Computed values

[WC] Co (Fm-3m): density of states at the Fermi level = 1.180 states/eV per atom, mean Fermi velocity = 3.765 10⁵ m/s, spin polarisation near the Fermi level = -74.88 %, shear modulus (Hill average) = 109.9 GPa, Young's modulus (Hill average) = 285.7 GPa, elastic constant C11 = 324.8 GPa [experiment: Young's modulus 199.7 GPa (β (fcc), 298 K), C11 225 GPa (298 K); Co (ε, hcp, P63/mmc): shear modulus 77.3 GPa]
[DFT (r2SCAN)] BSi2Ti6 (P-62m), +1.5% [1-100]/[0001] shear strain: density of states at the Fermi level = 0.525 states/eV per atom, energy relative to the unstrained cell = 1.306 meV/atom, shear stress = 1.917 GPa